Simulation summary

GGA-PBE predicts that hexagonal close-packed Rh has an electronic density of states near the Fermi level (within about 0.2 eV) of 1.744 states/eV per atom.

GGA-PBEsol gives tetragonal barium niobium tin oxide Ba2NbSnO6 [P4/mmm] a lattice parameter along the a axis of 4.142 Å, a unit-cell parameter c of 8.328 Å, a ρ_calc of 6.768 g cm⁻³, an average distance from each atom to its closest neighbor of 2.212 Å and a mean bond length at the Nb site for 6-fold coordination of 2.037 Å.

rev-vdW-DF2 predicts that orthorhombic iron telluride FeTe [Cmme] (biaxially strained by -2.4% in the (001) plane) has a lattice parameter along the a axis of 5.061 Å, a b lattice parameter of 5.235 Å and a unit-cell parameter c of 6.411 Å.

PET-OMat-S (machine-learned potential) predicts that the (010) surface of Ni2GeSi [Pmc21] (11.5 Å film) has a γ_surf of 1.80 J/m².

GGA-PBEsol gives a Br-on-Te substitution (Br_{Te}) (site 1 of 2) in a sheet of tungsten telluride WTe2 (with 4.17% bromine) a separation of the outermost nuclei along the surface normal of 4.184 Å, an average distance from the impurity site to the 3 nearest atoms of 2.740 Å and a relative change in area per atom of -0.209 %.

r²SCAN predicts that monoclinic PtNi4 intermetallic [C2/m] (remark: doubtful: the cells may be in different spin or electronic states, so their differences needn't come from the stated change) has an electronic density of states near the Fermi level (within about 0.4 eV) of 1.019 states/eV per atom, a near-EF spin polarization of -69.14 % and a largest local magnetic moment (spin contribution) of 0.885 μB.

GGA-PBE predicts that cubic copper oxide Cu2O [Pn-3m] has a lattice parameter along the a axis of 4.298 Å. As measured, it has a = 4.263 Å.

GGA-PBEsol predicts that an atomically thin sheet of HgGeBrCl5 (remark: doubtful) has an ionization potential (IP) of 7.15 eV.

SevenNet-l3i5 (machine-learned potential) gives orthorhombic HfSn2GeO8 [Immm] a bulk modulus of 184 GPa.

revPBE predicts that monoclinic hafnium zirconium niobium oxide HfZrNb2O8 [Pm] (remark: doubtful) has an electronic density of states near the Fermi level (within about 0.4 eV) of 0.424 states/eV per atom.

GGA-PBEsol gives MoSeTe [Pnma] an electronic density of states near the Fermi level (within about 0.4 eV) of 0.336 states/eV per atom.

LDA gives an atomically thin sheet of α-GeSe (1-layer slab) an ionization potential (IP) of 4.79 eV. When GeSe (orthorhombic (GeS-type, Pnma)) is measured, the ionisation energy is 5.47 eV (photoemission).